Simulation summary

formula  symmetry  case  functional  remark  result  experimental value
KF  Pm-3m  -  DD-r²SCANH  -  calculated widest gap near the Fermi level 12.03 eV; calculated gap between filled and empty levels 12.03 eV  KF (phase not stated): band gap 10.8 eV (single crystal, direct)
BeAg2SnS4  I-4  vanadium dopant on a tin site, substitution level 1/4  DFT-PBEsol  doubtful  calculated widest gap near the Fermi level 0.693 eV  -
glaserite-type Rb1.5Na0.5RuO4  -  -  hybrid DFT (HSE06)  doubtful  calculated widest gap near the Fermi level 2.442 eV  -
Ba2Sr2Ge2AsSe7  P1  near pair  OFR2  -  calculated widest gap near the Fermi level 1.333 eV; calculated gap between filled and empty levels 1.333 eV  -
In6AlSb7  I-4m2  neutral point defect V_In (site 2 of 3), simulation box of 28 atoms  hybrid DFT (HSE06)  -  calculated widest gap near the Fermi level 0.369 eV; calculated gap between filled and empty levels 0.000 eV  -
HgP2  P43212  -  hybrid DFT (HSE06)  -  calculated widest gap near the Fermi level 1.837 eV; calculated gap between filled and empty levels 1.837 eV  -
ordered Ga0.5Al0.5As0.125Sb0.875  Cm  -  DFT-PBEsol  -  calculated widest gap near the Fermi level 0.353 eV; calculated gap between filled and empty levels 0.353 eV  -
BeCd3Te4  P-43m  Zn substituting for Cd, 1 in 12  B3PW91  -  calculated widest gap near the Fermi level 2.401 eV; calculated gap between filled and empty levels 2.401 eV  -
ZrSnS2Se2  P3m1  -  rev-vdW-DF2  -  calculated widest gap near the Fermi level 0.456 eV; calculated gap between filled and empty levels 0.456 eV  -
Ag2Zn2TeO6  C2/m  Cd substituting for Zn, 1 in 8  DFT (r2SCAN)  -  calculated widest gap near the Fermi level 1.066 eV; calculated gap between filled and empty levels 1.066 eV  -
NaCd2GaO4  I-42m  -  DD-RSH-CAM  -  calculated widest gap near the Fermi level 3.788 eV; calculated gap between filled and empty levels 3.788 eV  -
K2SrSnCl6  R3  -  DFT (LDA)  -  calculated widest gap near the Fermi level 3.622 eV; calculated gap between filled and empty levels 3.622 eV  -
Rb2PuCl6  P-3m1  -  B3LYP  doubtful  calculated widest gap near the Fermi level 3.135 eV  -
Mg3Sc2SiO8  Cm  neutral Mg-on-Sc antisite (site 1 of 2), 28-atom cell  DFT-PBEsol  -  calculated widest gap near the Fermi level 3.646 eV; calculated gap between filled and empty levels 0.000 eV  -
Cs2PbGeBr6  I4/mmm  -  Hartree-Fock  -  calculated widest gap near the Fermi level 7.362 eV; calculated gap between filled and empty levels 7.362 eV  -
CaIrO3-type MgSiO3  -  point defect As_Si, substitution level 1/12  HSEsol  -  calculated widest gap near the Fermi level 3.098 eV; calculated gap between filled and empty levels 1.290 eV; net spin moment of the cell 1 μB; largest spin moment on one atom 0.255 μB  undoped MgSiO3 (enstatite, Pbca): band gap 8.8 eV (300 K, normal-incidence specular reflectance)
Ga2AlN3  C2221  neutral point defect V_Ga (site 1 of 2), simulation box of 48 atoms  hybrid DFT (HSE06)  -  calculated widest gap near the Fermi level 1.670 eV; calculated gap between filled and empty levels 1.253 eV; net spin moment of the cell 3 μB; largest spin moment on one atom 0.559 μB  Ga2AlN3 (alloy, P63mc): band gap 4.09 eV (film, photoluminescence peak)
ScSe2  -  point defect Zr_Sc in a sheet, substitution level 1/12  r²SCAN+D3(BJ)  -  calculated widest gap near the Fermi level 0.847 eV; calculated gap between filled and empty levels 0.847 eV  -
ordered Y3Sc0.5Ga0.5N4  R-3m  -  HSEsol  -  calculated widest gap near the Fermi level 1.130 eV; calculated gap between filled and empty levels 1.130 eV  -
In4Ga4S3Se5  P3m1  neutral S-on-Se antisite (site 1 of 5), 48-atom cell  HSE06+D3(BJ)  -  calculated widest gap near the Fermi level 1.489 eV; calculated gap between filled and empty levels 1.489 eV  -
ordered W0.25Mo0.75S1.5Se0.5  Imm2  neutral point defect V_Se, simulation box of 24 atoms  HSEsol  -  calculated widest gap near the Fermi level 0.897 eV; calculated gap between filled and empty levels 0.897 eV  -
InCdGaF6  P312  -  hybrid DFT (HSE06)  -  calculated widest gap near the Fermi level 4.041 eV; calculated gap between filled and empty levels 4.041 eV  -
Zn2SiO4  I-42d  Sc substituting for Zn, 1 in 8  hybrid DFT (HSE06)  -  calculated widest gap near the Fermi level 4.387 eV; calculated gap between filled and empty levels 0.000 eV  undoped Zn2SiO4 (willemite, R-3): band gap 5.4 eV
ordered In0.75Ga0.25Se  R3m  point defect Bi_Se (site 3 of 4), substitution level 1/16  HSE06+D3(BJ)  -  calculated widest gap near the Fermi level 0.659 eV; calculated gap between filled and empty levels 0.000 eV  -
ordered In0.4Al0.6N  R3m  -  hybrid DFT (HSE06)  -  calculated widest gap near the Fermi level 2.123 eV; calculated gap between filled and empty levels 2.123 eV  -
Ba2BiNbO6  R3  -  DD-RSH-CAM  -  calculated widest gap near the Fermi level 4.944 eV; calculated gap between filled and empty levels 4.944 eV  Ba2BiNbO6 (double perovskite, R-3): band gap 2.8 eV (film, 300 K, UV-vis-NIR absorption)
ordered BaZr0.5Ti0.5O3  P4mm  -  DD-PBE0  -  calculated widest gap near the Fermi level 4.286 eV; calculated gap between filled and empty levels 4.286 eV  BaZr0.5Ti0.5O3 (alloy, Pm-3m): band gap 3.3 eV (diffuse reflectance)
Cs3RbCu2As2  Pm  -  DFT (r2SCAN)  -  calculated widest gap near the Fermi level 1.086 eV; calculated gap between filled and empty levels 1.086 eV  -
YGaAl6N8  P-42m  -  RS-DDH  -  calculated widest gap near the Fermi level 4.359 eV; calculated gap between filled and empty levels 4.359 eV  -
wolframite-type MgMoO4  -  point defect Sc_Mg, substitution level 1/4  hybrid DFT (HSE06)  -  calculated widest gap near the Fermi level 2.856 eV; calculated gap between filled and empty levels 0.701 eV; net spin moment of the cell 1 μB; largest spin moment on one atom 0.347 μB  undoped MgMoO4 (C2/m): band gap 4.97 eV (single crystal, optical absorption edge)
zincblende ZnSe  F-43m  point defect Ag_Zn, substitution level 1/16  PBEsol+D3  -  calculated widest gap near the Fermi level 1.224 eV; calculated gap between filled and empty levels 0.000 eV  undoped ZnSe (F-43m): band gap 2.6 eV (300 K)
monazite-type CaSeO4  P21/c  neutral point defect Li_i, simulation box of 24 atoms  DFT (r2SCAN)  doubtful  calculated widest gap near the Fermi level 1.401 eV  -